DFT results

Formula & Symmetry & Method & Shear elastic modulus [GPa] & Elastic modulus [GPa] & experimental value \\
\hline
La$_{3}$Co$_{2}$Ga$_{3}$ & C2/m, #12 & r²SCAN & 32 & 82 & - \\
LiGaS$_{2}$ & Pna2$_{1}$, #33 & r²SCAN & 24 & 62 & - \\
B2 TiBe & - & PBEsol & 80 & 199 & - \\
ScGa3S6 & R3 & r²SCAN & 27 & 73 & - \\
ZrNbSn & I4/mmm, #139 & r²SCAN & 47 & 125 & - \\
Sr$_{3}$In$_{2}$O$_{5}$F$_{2}$ & I4/mmm, #139 & r²SCAN & 36 & 96 & - \\
Cu3AsTe4 & I-42m & r2SCAN+rVV10 & 22 & 59 & - \\
Y$_{2}$Te$_{3}$ & Fddd, #70 & r²SCAN & 22.1 & 54 & - \\
CuZnW$_{2}$O$_{8}$ & P-1, #2 & r2SCAN+U & 56 & 149 & - \\
CaMnSe$_{2}$ & R-3m, #166 & r²SCAN & 34 & 86 & - \\
Rb$_{3}$Au$_{2}$Br & P4/mmm, #123 & r²SCAN & 10 & 24 & - \\
SrGa$_{2}$Ge$_{2}$O$_{8}$ & P2$_{1}$/c, #14 & r2SCAN+rVV10 & 28 & 74 & - \\
CF$_{4}$ & C2/c, #15 & r2SCAN+D4 & 4 & 10 & - \\
SbS$_{2}$ & P2$_{1}$, #4 & r2SCAN+rVV10 & 17 & 39 & - \\
SrPt$_{2}$O$_{6}$ & P-31m, #162 & r²SCAN & 39 & 104 & - \\
NiAs-type BaO & P6$_{3}$/mmc, #194 & r²SCAN & 30 & 79 & BaO (Fm-3m): shear modulus = 35.4 GPa \\